Calculated properties

## chalcopyrite MgSiP2, with r2SCAN cell and atomic positions
r2SCAN0 results
calculated energy band gap: 2.82 eV
expt.: band gap = 2.34 eV (chalcopyrite, UV-vis-NIR transmittance)

## diopside (MgCaSi2O6) (C2/c)
BLYP results
elastic stiffness c33: 249 GPa
elastic stiffness c44: 71.4 GPa
elastic stiffness c66: 55.9 GPa

## monoclinic potassium molybdenum oxide K2Mo3O10 (C2/c)
HSE06+D3 results
static ε_r: 8.1
expt.: static permittivity = 5.6 (ceramic, microwave frequency, sintered at 520 °C)

## cubic gallium molybdenum sulfide GaMo4S8 (F-43m), with r2SCAN cell and atomic positions
HSE06 hybrid DFT results
calculated energy band gap: 0.85 eV